Computed values

At the r2SCAN+rVV10 level, beta-indium iodate shows a mean vibrational wavenumber of the In sublattice of 164 cm-1, a mean vibrational wavenumber of the I sublattice of 195 cm-1 and a mean vibrational wavenumber of the O sublattice of 421 cm-1.
According to r2SCAN+U, Cr1 In1 Mg1 O4 (space group #91) (at a temperature of 300 K) has a κph ∥ a of 24 W/(m K), a b-direction phonon thermal conductivity kph of 24 W/(m K) and a c-axis phonon thermal conductivity kph of 26 W/(m K).
According to r2SCAN+rVV10, Ba2 Mn1 S3 (space group #62) has a pressure coefficient dω/dp of the highest optical phonon of 5.5 cm-1/GPa, a Gruneisen parameter of the highest phonon mode of 0.83, a lowest mode Grüneisen parameter γi, excluding modes below 50 cm-1 of 0.6 and a B of 48 GPa.
At the HSE06 with spin–orbit coupling level, holes in Ca1 Hf2 O6 Sr1 (space group #44) shows a maximum S²σ/τ at 300 K of 21 ×10¹⁰ W/(m K² s), a maximum S²σ/τ at 600 K of 42 ×10¹⁰ W/(m K² s) and a maximum S²σ/τ at 900 K of 51 ×10¹⁰ W/(m K² s).
According to r2SCAN+U, perovskite RbUO3 has a constant-volume specific heat (Cv, 298 K) of 0.293 J/g·K.
At the r2SCAN+rVV10 level, TlAgHfCl6 (space group P-31c) shows a first-neighbor distance r(Hf–Cl) of 2.46 Å, a first-neighbor distance r(Ag–Cl) of 2.74 Å and a first-neighbor distance r(Tl–Cl) of 3.14 Å.
At the r²SCAN level, O6 Ru1 Sr4 (space group #167) shows a root mean square atomic displacement (Sr, ∥ c, 298 K) of 0.076 Å, a root mean square atomic displacement (Sr, ⊥ c, 298 K) of 0.080 Å, a root mean square atomic displacement (Ru, ∥ c, 298 K) of 0.056 Å, a root mean square atomic displacement (Ru, ⊥ c, 298 K) of 0.060 Å, a root mean square atomic displacement (O, ∥ c, 298 K) of 0.080 Å and a root mean square atomic displacement (O, ⊥ c, 298 K) of 0.088 Å.
Experimentally, NiTe (P63/mmc) has a volume of 18.45 Å³/atom (diffraction). At the r2SCAN+rVV10 level, NiTe (nickel(II) telluride) (space group #166) shows a mean atomic volume of 21.0 Å^3/atom.
At the HSE06 with spin–orbit coupling level, holes in chalcopyrite-type LiPN2 shows an absolute Seebeck coefficient S(T = 600 K) at doping level N = 1e+18 cm⁻³ of 753 uV/K, an absolute Seebeck coefficient S(T = 600 K) at doping level N = 1e+19 cm⁻³ of 555 uV/K, an absolute Seebeck coefficient S(T = 600 K) at doping level N = 1e+20 cm⁻³ of 359 uV/K and an absolute Seebeck coefficient S(T = 600 K) at doping level N = 1e+21 cm⁻³ of 181 uV/K.
According to r2SCAN+rVV10, Ge4 S3 Se1 (space group #6) (remark: has imaginary modes; without LO-TO splitting) has a top zone-centre optical mode of 322 cm-1.
At the r²SCAN level, La1 Mn1 O1 Te2 (space group #12) (at a temperature of 300 K) shows a median group speed of heat-carrying modes in the direction of best heat conduction of 1.6 km/s and a median heat-carrier lifetime in the most thermally conductive direction of 8.8 ps.
According to HSE06 with spin–orbit coupling, electrons in Cu2Ga2TeSe3 (space group C2) has an absolute Seebeck coefficient S(T = 600 K) at doping level N = 1e+18 cm⁻³ of -312 uV/K, an absolute Seebeck coefficient S(T = 600 K) at doping level N = 1e+19 cm⁻³ of -139 uV/K and an absolute Seebeck coefficient S(T = 600 K) at doping level N = 1e+20 cm⁻³ of -54 uV/K.
At the r2SCAN with spin–orbit coupling level, electrons in As1 Cu1 Ga2 Se2 (space group #119) (remark: The undoped crystal's own electrons and holes change the coefficient by 10 μV/K or more up to 10¹⁸ per cm³ at 600 K and up to 10¹⁹ at 900 K, and the second set's often at heavier doping and lower temperature too. Those values hang on the gap, and on giving electrons and holes the same relaxation time. r2SCAN usually makes a gap too narrow. HSE06 gives these bands a gap of 0.82 eV) shows a maximum S²σ/τ at 300 K of 0.76 ×10¹⁰ W/(m K² s), a maximum S²σ/τ at 600 K of 6.0 ×10¹⁰ W/(m K² s) and a maximum S²σ/τ at 900 K of 19 ×10¹⁰ W/(m K² s).
At the r²SCAN level, Mg1 O2 Zn1 (space group #156) (at a temperature of 300 K) shows a size of cubic forces relative to harmonic forces in per cent for classical thermal motion of 19, a four-phonon percentage of the total scattering rate of heat-carrying phonons of 11 and a wave-like tunneling share of κL in percent of 3.
At the HSE06 with spin–orbit coupling level, holes in Sr2GeO4 (strontium orthogermanate) (space group #70) shows an absolute Seebeck coefficient S(T = 900 K) at doping level N = 1e+18 cm⁻³ of 824 uV/K, an absolute Seebeck coefficient S(T = 900 K) at doping level N = 1e+19 cm⁻³ of 626 uV/K, an absolute Seebeck coefficient S(T = 900 K) at doping level N = 1e+20 cm⁻³ of 427 uV/K and an absolute Seebeck coefficient S(T = 900 K) at doping level N = 1e+21 cm⁻³ of 230 uV/K.
According to HSE06 with spin–orbit coupling, electrons in Ge1 O6 S2 (space group #14) has an absolute Seebeck coefficient S(T = 300 K) at doping level N = 1e+18 cm⁻³ of -432 uV/K, an absolute Seebeck coefficient S(T = 300 K) at doping level N = 1e+19 cm⁻³ of -239 uV/K and an absolute Seebeck coefficient S(T = 300 K) at doping level N = 1e+20 cm⁻³ of -83 uV/K.
According to r2SCAN with spin–orbit coupling, electrons in Ge1 Mg1 Sb2 (space group #122) (remark: The undoped crystal's own electrons and holes change the coefficient by 10 μV/K or more up to 10¹⁸ per cm³ at 600 K and up to 10¹⁹ at 900 K, and the second set's often at heavier doping and lower temperature too. Those values hang on the gap, and on giving electrons and holes the same relaxation time. r2SCAN usually makes a gap too narrow. HSE06 gives these bands a gap of 0.87 eV) has an absolute Seebeck coefficient S(T = 900 K) at doping level N = 1e+18 cm⁻³ of -199 uV/K, an absolute Seebeck coefficient S(T = 900 K) at doping level N = 1e+19 cm⁻³ of -456 uV/K, an absolute Seebeck coefficient S(T = 900 K) at doping level N = 1e+20 cm⁻³ of -294 uV/K and an absolute Seebeck coefficient S(T = 900 K) at doping level N = 1e+21 cm⁻³ of -123 uV/K.
At the r2SCAN+U level, Ti(SO3)2 (titanium(IV) sulfite) (space group #14) shows a mean vibrational wavenumber of the Ti sublattice of 302 cm-1, a mean vibrational wavenumber of the S sublattice of 491 cm-1 and a mean vibrational wavenumber of the O sublattice of 448 cm-1.
According to r2SCAN with spin–orbit coupling, electrons in F5 Pd1 Rb3 (space group #127) (remark: The electrons are so heavy that they may hop rather than move in bands, which the calculation assumes) has an absolute Seebeck coefficient S(T = 600 K) at doping level N = 1e+18 cm⁻³ of -802 uV/K, an absolute Seebeck coefficient S(T = 600 K) at doping level N = 1e+19 cm⁻³ of -604 uV/K, an absolute Seebeck coefficient S(T = 600 K) at doping level N = 1e+20 cm⁻³ of -405 uV/K and an absolute Seebeck coefficient S(T = 600 K) at doping level N = 1e+21 cm⁻³ of -199 uV/K.
At the r2SCAN+rVV10 level, Au2 O10 Se3 (space group #36) shows a mean vibrational wavenumber of the Au sublattice of 151 cm-1, a mean vibrational wavenumber of the Se sublattice of 270 cm-1 and a mean vibrational wavenumber of the O sublattice of 458 cm-1.
At the r²SCAN level, gamma-bismuth triborate shows a √⟨u²⟩ per Cartesian component for Bi at 298 K of 0.078 Å, a √⟨u²⟩ per Cartesian component for B at 298 K of 0.060 Å and a √⟨u²⟩ per Cartesian component for O at 298 K of 0.070 Å.
According to r2SCAN and r2SCAN+rVV10, SrCl2·2H2O (space group C2/c) has an εs of 6.7.
According to r²SCAN, the S 2p core level of Cu2 Ga2 S3 Se1 (space group #5) (reference: 2H-TaS2, in space group 194) has a binding energy EB (E_VBM = 0) of 162.42 eV, a core-level shift of 1.61 eV, an initial-state contribution to the binding energy shift of 1.07 eV and a screening contribution to the core-level shift of 0.53 eV.
According to HSE06 with spin–orbit coupling, holes in Ag1 Cu1 Te3 Zr1 (space group #12) has an absolute Seebeck coefficient S(T = 900 K) at doping level N = 1e+18 cm⁻³ of 113 uV/K, an absolute Seebeck coefficient S(T = 900 K) at doping level N = 1e+19 cm⁻³ of 301 uV/K, an absolute Seebeck coefficient S(T = 900 K) at doping level N = 1e+20 cm⁻³ of 204 uV/K and an absolute Seebeck coefficient S(T = 900 K) at doping level N = 1e+21 cm⁻³ of 81 uV/K.